DFT results

SnGe (#12) by GGA-PBEsol (remark: without LO-TO splitting) => top zone-centre optical mode 258 cm⁻¹
In2NAs (#160) by HSE03 => theoretical bandgap energy 0.0 eV
BSeF (#38) by r2SCAN+D3(BJ) => directionally averaged hole effective mass (harmonic mean) 0.725 mₑ
TiGe2 (#180) by vdW-DF3-opt1 => density of states within about 0.2 eV of the Fermi energy 0.459 states/eV per atom
Ir3Zn (#139) by r²SCAN => theoretical bandgap energy 0.0 eV
BGaAl3As5 (#44) by GFN1-xTB (tight binding) => θ_D from the mean sound velocity 323.8 K
NaLi2Tl2Br5 (#8) by PET-MAD-S 1.6 (machine-learned potential) => θ_D from the mean sound velocity 136.0 K
KBe4As3 (#123) by r²SCAN (remark: without LO-TO splitting) => top zone-centre optical mode 563 cm⁻¹
CuHgTlTe3 (#8) by vdW-DF-cx => volume 33 Å³ per atom
Ti2AlN (#194), -1% biaxial strain in the (0001) plane by MS-B86bl => density of states within about 0.2 eV of the Fermi energy 0.440 states/eV per atom, strain energy per atom 2.934 meV atom⁻¹, average in-plane stress (tensile positive) -3.479 GPa
SrCa5S6 (#12) by HSE (remark: doubtful) => average electron effective mass 0.40 mₑ
GdRhH6 (R-3m) by SevenNet-0 (machine-learned potential) => isotropic shear modulus μ (Hill approximation) 18.05 GPa, E_Hill 49.51 GPa, elastic stiffness c11 90.18 GPa, elastic stiffness c12 56.53 GPa, elastic stiffness c13 44.48 GPa, elastic stiffness c33 104.9 GPa
BaCa3Al8 (P3m1) by HSE => theoretical bandgap energy 0.0 eV
SrGeAs2O8 (#12), on the lattice of BaGeAs2O8 by r²SCAN => average Sr-site bond length (10 nearest neighbors) 2.908 Å
BaSc2O2 (#139) by r²SCAN (remark: without LO-TO splitting) => top zone-centre optical mode 547 cm⁻¹
Zn2STe (#156), +3% uniaxial strain along [0001], other dimensions held by GGA-PBEsol (remark: doubtful: the gap is so narrow that the bands may be crossed or inverted) => theoretical direct gap E_g,dir 0.074 eV
Zn3Cd2In2S8 (F222), -1.2% biaxial strain in the (001) plane by PET-OMat-S+D3(BJ) (machine-learned potential) => strain energy per atom 1.394 meV atom⁻¹, average in-plane stress (tensile positive) -0.823 GPa
CuGaSTe (#24) by SevenNet-l3i5 (machine-learned potential) => volume 23 Å³ per atom
ScAu4In (#65), on the lattice of YAu4In by HSE => density of states within about 0.2 eV of the Fermi energy 0.280 states/eV per atom
half-Heusler YPdSb (#216) by r²SCAN => minimum optical phonon frequency ω_min at the Γ point (imaginary modes negative) 142.0 cm⁻¹, Tr(κ_L)/3 at 300 K 7.057 W m-1 K-1, orientation-averaged phonon thermal conductivity at 300 K for isotopically pure material 7.227 W m-1 K-1; vs measured: thermal conductivity = 2.4 W/(m K) (300 K, lattice part)
K4Pd2S3O3 (#8) by HSE => E_f -0.6 eV per atom
Nb2MoRu (#225) by PBEsol+DMFT => largest long-lived d-shell local moment in the paramagnetic state 0.052 Bohr magnetons, largest instantaneous d-shell moment m_inst 1.716 Bohr magnetons, mass enhancement m*/m 1.102
L10 CoFe (P4/mmm) by r²SCAN => volume 11 Å³ per atom; vs measured: CoFe (Pm-3m): volume = 11.66 Å³/atom (diffraction)
CaSnO3 (Cmcm), +2% uniaxial strain along [100], other dimensions held by GW (G0W0 from PBEsol) => theoretical bandgap energy 3.9 eV; vs measured: unstrained CaSnO3 (Pnma): band gap = 4.6 eV (powder, diffuse reflectance)